First-principles data

| Crystal | Space group | Case | Method | Remark | Result | lab value |
|---|---|---|---|---|---|---|
| Bi<sub>2</sub>Se<sub>3</sub> | No. 62 | - | LDA | doubtful | direction-averaged hole mass m<sub>h</sub> (harmonic mean) 0.329 mₑ | Bi2Se3 (R-3m): hole mass 0.12 m_e |
| Pb2Zn2STe3 | Pm | - | PBEsol | - | average electron effective mass 0.12 mₑ | - |
| pyrite-type TiO<sub>2</sub> | - | - | PET-OMat-S (machine-learned potential) | - | cell volume per atom 9.8 A^3/atom | TiO2 (P42/mnm): volume 10.39 Å³/atom (diffraction) |
| ordered Mg<sub>0.75</sub>Zn<sub>0.25</sub>S | No. 221 | fixed Mg<sub>3</sub>ZnSe<sub>4</sub> cell | PBE | - | frequency of the lowest Γ-point optical mode (negative values denote imaginary frequencies) -127.2 cm-1 | - |
| Zn<sub>2</sub>GeO<sub>4</sub> | No. 122 | - | SevenNet-0+D3(BJ) (machine-learned potential) | - | E<sub>form</sub> -1.62 eV atom⁻¹ | - |
| Pd<sub>3</sub>AuCu<sub>4</sub> | No. 25 | - | PBE | - | calculated band gap 0.00 eV | - |
| InB<sub>2</sub>P<sub>3</sub> | No. 42 | - | r2SCAN+rVV10 | - | electronic DOS in a window of about ±0.2 eV centered on the Fermi energy 0.068 states/eV per atom | - |
| ZrTa<sub>5</sub>C<sub>6</sub> | No. 12 | - | PBE | - | E<sub>form</sub> -0.71 eV atom⁻¹ | - |
| NbMoS<sub>2</sub>Se<sub>2</sub> | No. 187 | +1.5% isotropic strain within the (0001) plane | rev-vdW-DF2 | - | unit-cell edge length a 3.363 Å; c-axis length 12.41 Å; calculated density 5.612 g cm⁻³; average distance from each atom to its closest neighbor 2.518 Å; shortest Nb–X distance (X in the first shell) 2.486 Å; longest center-to-vertex distance in the Nb coordination polyhedron 2.486 Å | - |
| B20 MnSi | No. 198 | uniaxially strained by +0.8% along [111] | PBEsol | - | net magnetic moment μ 0.46 Bohr magnetons per atom | unstrained MnSi (P213): saturation moment per atom 0.2 μB (magnetization measurement) |
| In<sub>2</sub>BAlSbAs<sub>3</sub> | No. 8 | - | PBEsol | - | cell volume per atom 24.3 A^3/atom | - |
| Sc<sub>2</sub>FeBiO<sub>6</sub> | No. 146 | - | SevenNet-0 (machine-learned potential) | - | frequency of the lowest Γ-point optical mode (negative values denote imaginary frequencies) 105.2 cm-1 | - |
| FeSi | No. 194 | initial structure: NiAs type | PBE | - | electronic DOS in a window of about ±0.2 eV centered on the Fermi energy 0.734 states/eV per atom; Fermi velocity averaged over the Fermi surface 3.739 10⁵ m/s; spin polarisation of the electronic states near the Fermi level -15.46 %; largest on-site spin moment 0.914 μ_B; relative energy vs. the P213 polymorph 165.6 meV per atom | - |
| LiCa<sub>4</sub>GaAs<sub>4</sub> | No. 8 | +2.4% strain along the [001] axis, no transverse cell relaxation | PET-OMat-S (machine-learned potential) | without LO-TO splitting | top zone-centre optical mode 450 cm-1 | - |
| ordered Sc<sub>0.25</sub>In<sub>0.25</sub>Al<sub>0.5</sub>N | No. 156 | -3% isotropic strain within the (10-10) plane | r2SCAN | without LO-TO splitting | top zone-centre optical mode 805 cm-1 | - |
| PdInAl | No. 216 | - | PBE | - | elastic stiffness constant C<sub>44</sub> 23.84 GPa; Poisson's ratio (Voigt–Reuss–Hill average) 0.383; longitudinal sound velocity v<sub>l</sub> (polycrystalline) 4.254 km s⁻¹; polycrystalline transverse sound velocity 1.851 km s⁻¹; θ<sub>D</sub>^el 228.9 K | - |
| Ba<sub>2</sub>AlNbO<sub>6</sub> | No. 123 | - | PBEsol | - | elastic stiffness constant C<sub>33</sub> 246.7 GPa; elastic stiffness constant C<sub>44</sub> 121.2 GPa | - |
| CoPtNi<sub>2</sub> | No. 99 | - | PBE | - | net magnetic moment μ 0.85 Bohr magnetons per atom | - |
| TaHf<sub>7</sub>Si<sub>8</sub> | No. 47 | - | MS2 | doubtful: it includes the strain energy of another functional's geometry | E<sub>form</sub> -0.34 eV atom⁻¹ | - |
| ordered W<sub>0.5</sub>Mo<sub>0.5</sub>Se<sub>1.75</sub>Te<sub>0.25</sub> | No. 6 | - | r2SCAN+D3(BJ) | - | direction-averaged hole mass m<sub>h</sub> (harmonic mean) 0.945 mₑ | - |
| VMoSeTe<sub>3</sub> | No. 164 | - | rev-vdW-DF2 | - | net magnetic moment μ 0.14 Bohr magnetons per atom | - |
| SiGe5N8 | Pm | +0.75% shear strain between [010] and [001] | GLLB-SC | doubtful | direction-averaged hole mass m<sub>h</sub> (harmonic mean) 8.862 mₑ | - |
| ZrSiO4 | P2 | - | r2SCAN | - | calculated band gap 5.11 eV | ZrSiO4 (body-centred tetragonal, I41/amd): band gap 6.5 eV (approximate) |
| monoclinic WP<sub>2</sub> | - | 3 GPa | r2SCAN | - | cell volume per atom 14.5 A^3/atom | WP2 (C2/m) at ambient pressure: volume 14.60 Å³/atom (diffraction) |
| PtRh2Ni3Al6 | Pmm2 | - | r2SCAN | doubtful: it includes the strain energy of another functional's geometry | E<sub>form</sub> -0.85 eV atom⁻¹ | - |
| ordered Si<sub>0.5</sub>Ge<sub>0.5</sub> | No. 187 | uniaxially strained by -1.6% along [11-20] | GFN1-xTB (tight binding) | - | frequency of the lowest Γ-point optical mode (negative values denote imaginary frequencies) 46.65 cm-1 | - |
| InPS<sub>4</sub> | No. 82 | - | PBE | without LO-TO splitting | top zone-centre optical mode 525 cm-1 | - |
| Nb<sub>2</sub>CN | No. 123 | - | SevenNet-0 (machine-learned potential) | - | cell volume per atom 11.2 A^3/atom | - |
| MnSeO<sub>4</sub> | No. 63 | FM state | MS2 | - | net magnetic moment μ 0.83 Bohr magnetons per atom | - |
| CsInCl<sub>2</sub> | No. 63 | - | PBEsol | without LO-TO splitting | top zone-centre optical mode 160 cm-1 | - |
| B<sub>3</sub>NP<sub>2</sub> | No. 44 | - | GFN1-xTB (tight binding) | - | direction-averaged hole mass m<sub>h</sub> (harmonic mean) 0.318 mₑ; isotropic shear modulus μ (Hill approximation) 169.3 GPa; modulus of elasticity (Hill average) 399.4 GPa; Poisson's ratio (Voigt–Reuss–Hill average) 0.180; empirically estimated Vickers hardness 25.56 GPa | - |
| CdAs<sub>2</sub> | No. 98 | +1% isotropic strain within the (001) plane | PBEsol | doubtful: the gap is so narrow that the bands may be inverted | direction-averaged hole mass m<sub>h</sub> (harmonic mean) 0.172 mₑ | unstrained CdAs2 (I4122): hole mass 0.346 m_e (in the basal plane, cyclotron resonance) |